{"formula": "Se2Zr", "sg": "P21/c, No. 14", "xc": "r2SCAN meta-GGA", "lattice constant a [Å]": 6.452, "lattice constant b [Å]": 6.721, "lattice constant c [Å]": 6.678, "β of the conventional cell [°]": 99.28}
{"formula": "T2-Al2C2Mg", "sg": "P-3m1, No. 164", "case": "neutral C-on-Al antisite, relative to the pure elements, supercell of 30 atoms", "xc": "PET-OMat-S (machine-learned potential)", "defect formation energy [eV]": 3.69}
{"formula": "Mn2Sb", "sg": "P4/nmm, No. 129", "case": "(100) facet, film thickness 5.8 Å", "xc": "DFT (PBEsol)", "remark": "not the ground state", "mean distance to the nearest neighbour [Å]": 2.501, "distance between the film's outermost nuclei [Å]": 3.988, "shortest distance between two atoms [Å]": 2.336}
{"formula": "NaOSY", "sg": "P3m1, No. 156", "case": "(11-20) facet, film thickness 4.2 Å", "xc": "DFT (PBEsol)", "mean distance to the nearest neighbour [Å]": 2.160, "distance between the film's outermost nuclei [Å]": 2.243, "shortest distance between two atoms [Å]": 1.906}
{"formula": "C3Si4Sn", "sg": "Cm, No. 8", "xc": "GFN1-xTB (tight binding)", "volume [Å³/atom]": 14.3}
{"formula": "alpha-Cl3Ti", "sg": "R-3, No. 148", "case": "ultrathin sheet, 2L", "xc": "WC", "density of states within about 0.2 eV of the Fermi level [states/eV per atom]": 0.668, "spin polarisation near the Fermi level [%]": 99.93, "largest spin moment on one atom [μB]": 0.801}
{"formula": "AlAsPTl", "sg": "P3m1, No. 156", "case": "(11-20) facet, film thickness 10.3 Å", "xc": "r2SCAN meta-GGA", "surface energy [J/m2]": 0.43}
{"formula": "Se2V", "sg": "P-3m1, No. 164", "case": "ultrathin sheet, 1L nanosheet", "xc": "PBE+D3(BJ)", "cleavage energy [J/m2]": 0.60}
{"formula": "PdSi2Ti", "sg": "Pmn21, No. 31", "case": "(100) facet, film thickness 7.8 Å", "xc": "optB88-vdW", "remark": "doubtful: it includes the strain energy of another functional's geometry", "surface energy [J/m2]": 1.24}
{"formula": "Hf3S5Se", "case": "ultrathin sheet", "xc": "r2SCAN meta-GGA", "electron affinity [eV]": 5.01}
{"formula": "Pb2SeTe", "sg": "R-3m", "case": "(11-20) surface, 4.4 Å film", "xc": "HSE06 hybrid DFT", "calculated band gap [eV]": 1.86, "measured": "bulk PbSe0.5Te0.5 (alloy, Fm-3m): band gap 0.3 eV (300 K, optical gap)"}
{"formula": "CHf", "case": "(001)-oriented film, thickness ≈ 12 Å", "xc": "DFT (PBEsol)", "density of states within about 0.2 eV of the Fermi level [states/eV per atom]": 0.149}
{"formula": "MoReS3Se", "sg": "Pm, No. 6", "case": "ultrathin sheet, 1L nanosheet", "xc": "PBE+D3(BJ)", "density of states within about 0.2 eV of the Fermi level [states/eV per atom]": 0.509}
{"formula": "rutile GeO2", "case": "(100) facet, film thickness 13.3 Å", "xc": "PBE+D3", "remark": "doubtful: it includes the strain energy of another functional's geometry", "surface energy [J/m2]": 1.10}
{"formula": "γ-InSe", "sg": "R3m, No. 160", "case": "S on the Se site (site 1 of 2), 1/14 substitution", "xc": "GLLB-SC", "calculated widest gap near the Fermi level [eV]": 0.874, "calculated gap between filled and empty levels [eV]": 0.874, "measured": "undoped InSe (layered bulk crystal, polytype not specified, R3m): band gap 1.35 eV (optical transmission)"}
{"formula": "C11b Si2W", "xc": "PW91", "density of states within about 0.2 eV of the Fermi level [states/eV per atom]": 0.089}
{"formula": "Ag3Cu3Sn2", "sg": "Pm, No. 6", "xc": "DFT (PBEsol)", "lattice constant a [Å]": 4.986, "lattice constant b [Å]": 4.520, "lattice constant c [Å]": 5.703, "β of the conventional cell [°]": 91.09}
{"formula": "L12 AuPd3", "sg": "Pm-3m", "case": "(111) surface, 4.5 Å film", "xc": "EAM (force field)", "surface energy [J/m2]": 1.35}
{"formula": "Te-I", "case": "neutral Li at an interstitial site, periodic cell with 27 atoms", "xc": "PBE+D3(BJ)", "largest shift of a host atom [Å]": 0.199}
{"formula": "NbO8Zr3", "sg": "Pmm2, No. 25", "case": "neutral missing O atom (site 2 of 6), relative to the pure elements, supercell of 24 atoms", "xc": "DFT-LDA", "defect formation energy [eV]": 5.82}
{"formula": "face-centered cubic Sr", "xc": "vdW-DF-cx", "volume [Å³/atom]": 47.8, "measured": "volume 56.32 Å³/atom (diffraction)"}
{"formula": "AgCu7N3Pb", "sg": "Cm, No. 8", "case": "intermediate pair configuration", "xc": "DFT (PBEsol)", "remark": "doubtful: the cells may differ in a second way, such as a distortion that only some of them made, so their differences needn't come from the stated change", "interaction energy of the pair (negative for attraction) [eV]": -0.925}
{"formula": "Li3Mg2", "sg": "P-1, No. 2", "case": "neutral missing Li atom (next to 10 Li and 4 Mg), periodic cell with 35 atoms", "xc": "DFT (PBE)", "mean outward shift of the defect site's first shell of neighbours [Å]": -0.049, "largest shift of a host atom [Å]": 0.289}
{"formula": "NbMoS2Se2", "sg": "P3m1", "case": "neutral S-on-Nb antisite, under -0.8% of biaxial strain in the (0001) plane, 24-atom cell", "xc": "DFT (PBE)", "density of states within about 0.4 eV of the Fermi level [states/eV per atom]": 0.170}
{"formula": "MgPbSeTe", "sg": "R3m, No. 160", "case": "(11-20) facet, film thickness 8.5 Å", "xc": "HSE06 hybrid DFT", "calculated smallest direct gap [eV]": 2.388}
{"formula": "CoPd", "sg": "Pmmn, No. 59", "case": "(100) facet, film thickness 5.3 Å", "xc": "PET-OMat-S (machine-learned potential)", "surface energy [J/m2]": 1.77}
{"formula": "rhombohedral Sb", "sg": "R-3m", "xc": "DFT-LDA", "density of states within about 0.4 eV of the Fermi level [states/eV per atom]": 0.246}
{"formula": "BaAl4", "sg": "I4/mmm", "case": "neutral Ba vacancy, 45-atom cell", "xc": "PBE+D3(BJ)", "density of states within about 0.4 eV of the Fermi level [states/eV per atom]": 0.285}
{"formula": "C5Ta4Zr", "sg": "R-3m, No. 166", "xc": "DFT (PBEsol)", "density of states within about 0.4 eV of the Fermi level [states/eV per atom]": 0.272}
{"formula": "fcc Ni", "xc": "MACE-MPA-0 (machine-learned potential)", "volume [Å³/atom]": 10.9, "measured": "volume 10.94 Å³/atom (diffraction)"}
{"formula": "C8NbSi4Ta3", "sg": "P3m1, No. 156", "case": "neutral missing C atom (site 1 of 8), periodic cell with 48 atoms", "xc": "DFT (PBE)", "mean outward shift of the defect site's first shell of neighbours [Å]": -0.161, "largest shift of a host atom [Å]": 0.217}
{"formula": "AlCu", "sg": "R-3m, No. 166", "case": "(11-20) facet, film thickness 8.2 Å", "xc": "DFT (PBEsol)", "mean distance to the nearest neighbour [Å]": 2.537, "distance between the film's outermost nuclei [Å]": 7.037, "shortest distance between two atoms [Å]": 2.446}